| crystal | symmetry | case | lab value | theory | remark | result |
|---|---|---|---|---|---|---|
| AlGaCu₂O₄ | P3̄m1 | cell parameters taken from Cu₂InAlO₄ | - | PBE | - | elastic stiffness constant C33 330.9 GPa; elastic stiffness constant C44 39.49 GPa; Poisson's ratio (Voigt–Reuss–Hill average) 0.262; polycrystalline longitudinal elastic wave velocity v_l 5.791 km s⁻¹; transverse elastic wave velocity in the polycrystal 3.290 km s⁻¹; θ_D^el 472.7 K |
| PtTe | R-3m | +1% biaxial strain in the (0001) plane | unstrained PtTe (R-3m): volume = 22.65 Å³/atom (diffraction) | rev-vdW-DF2 | - | volume 23.3 A^3/atom |
| fcc cobalt metal | - | - | bulk modulus = 187 GPa (fcc) | PBEsol | - | bulk modulus B 237 GPa |
| MoWCd₂O₈ | P2 | uniaxially strained by -1.2% along [001] | - | MACE-MPA-0 (machine-learned potential) | - | volume 13.2 A^3/atom |
| Ga₂AlAg₃S₃Se₃ | Cm | - | - | r2SCAN+D3(BJ) | - | volume 22.2 A^3/atom |
| ZrHfSe₃Te | P3m1 | +1% (0001) biaxial strain, out-of-plane dimension fixed | - | rev-vdW-DF2 | - | average DOS within approximately ±0.2 eV of the Fermi level 0.192 states/eV per atom |
| Pb₃CdTeSe₃ | Cm | - | - | MACE-MPA-0 (machine-learned potential) | doubtful | Hill shear modulus 13.84 GPa; Hill Young's modulus E_H 35.24 GPa; Poisson's ratio (Voigt–Reuss–Hill average) 0.273; polycrystalline longitudinal elastic wave velocity v_l 2.468 km s⁻¹; transverse elastic wave velocity in the polycrystal 1.378 km s⁻¹; θ_D^el 145.0 K |
| Mo7Co | Cmmm | - | - | MACE-MPA-0 (machine-learned potential) | - | lowest zone-center optical phonon frequency (negative if imaginary) 97.45 cm-1 |
| InAsF₄ | Cmmm | cell parameters taken from AgAsF₄ | - | PBEsol | - | average nearest-neighbour interatomic distance 2.082 Å; mean distance between the indium site and the 6 closest atoms 2.451 Å |
| LuCs₃Br₆ | Fm3̄m | - | - | SevenNet-l3i5 (machine-learned potential) | - | elastic stiffness constant C11 30.06 GPa; elastic stiffness constant C12 4.18 GPa; elastic stiffness constant C44 -0.16 GPa |
| MoWSeTe₃ | P3m1 | biaxially strained by -0.75% in the (0001) plane | - | rev-vdW-DF2 | - | volume 23.8 A^3/atom |
| InScYN₃ | P3m1 | +3% (0001) biaxial strain, out-of-plane dimension fixed | - | PBE | - | static dielectric constant ε_0 88.3 |
| ZnGeN₂ (zinc germanium dinitride) | P2₁/c | uniaxially strained by +2% along [100] | - | PBE | - | maximum first-shell Zn–neighbour separation r_max 2.127 Å; mean ε_trans -0.472 % |
| Mo (molybdenum) | Im3̄m | - | - | r2SCAN | - | average DOS within approximately ±0.2 eV of the Fermi level 0.574 states/eV per atom; average band velocity magnitude at E_F 8.134 10⁵ m/s |
| Ni₂CoRu | C2/m | - | - | PBEsol | - | calculated electronic band gap 0.00 eV |
| B1 barium monotelluride | - | uniaxially strained by +3.6% along [001] | - | PBE+D3(BJ) | - | calculated electronic band gap 1.52 eV |
| Sn₂CdMgO₆ | Cm | uniaxial [100] strain of -3%, laterally clamped | - | PBE | - | electron effective mass m* 0.24 m_e |
| B₄P₂AsSb | Pmm2 | uniaxial [001] strain of +2%, laterally clamped | - | r2SCAN | - | lowest zone-center optical phonon frequency (negative if imaginary) 140.0 cm-1 |
| Ba2CuTeSe6 | I4/m | - | - | AM05 | doubtful: it includes the strain energy of another functional's geometry | formation energy from the elements -0.82 eV per atom |
| Zn₂VGe | P4/mmm | - | - | SevenNet-0 (machine-learned potential) | doubtful: it relaxed to a cell whose proportions differ from the given one's by over 8% | formation energy from the elements -0.09 eV per atom |
| Co₄Fe₉Mn₃ | Pmmm | - | - | SevenNet-l3i5 (machine-learned potential) | - | bulk modulus B 174 GPa |
| Ir₂FeMoB₂ | Pmn2₁ | biaxially strained by -1% in the (010) plane | - | PBEsol | - | average DOS within approximately ±0.4 eV of the Fermi level 0.589 states/eV per atom; spin polarization around the Fermi energy -2.93 %; highest spin magnetic moment among all atomic sites 2.122 μ_B; elastic strain energy 2.642 meV/atom; half-trace of the in-plane stress tensor (compression negative) -3.592 GPa |
| stibiocolumbite (SbNbO₄) | - | +1% (001) biaxial strain, out-of-plane dimension fixed | - | PBEsol | without LO-TO splitting | ω_max(Γ) 879 cm-1 |
| YCsO₂ | P6₃/mmc | pressurized to 3 GPa | - | PBE | - | calculated min. direct gap 3.127 eV |
| Ta₃HfC₂N₂ | P3m1 | uniaxially strained by -2.4% along [0001] | - | SevenNet-l3i5 (machine-learned potential) | - | volume 11.6 A^3/atom |
| Nb₆W | Fmmm | - | - | PET-OMat-S (machine-learned potential) | without LO-TO splitting | ω_max(Γ) 196 cm-1 |
| InAlN2 | Pna21 | - | - | PBEsol | - | volume 12.7 A^3/atom |
| ordered Ge₀.₁₂₅Si₀.₈₇₅ | Amm2 | cell parameters taken from SnSi₇ | - | r2SCAN | - | calculated min. direct gap 0.925 eV |
| ordered Sn₀.₂₅Si₀.₇₅ | C2/m | - | - | GFN1-xTB (tight binding) | - | volume 23.9 A^3/atom |
| AlCl3 | R-3 | on the lattice of FeCl3 | - | HSE06 | - | calculated electronic band gap 6.28 eV |
| HfTa3C4 | Pm-3m | at 7.5 GPa | - | PBE | without LO-TO splitting | ω_max(Γ) 678 cm-1 |
| AlInSc₃N₅ | R3m | - | - | LDA | - | direction-averaged hole mass m_h (harmonic mean) 0.594 m_e |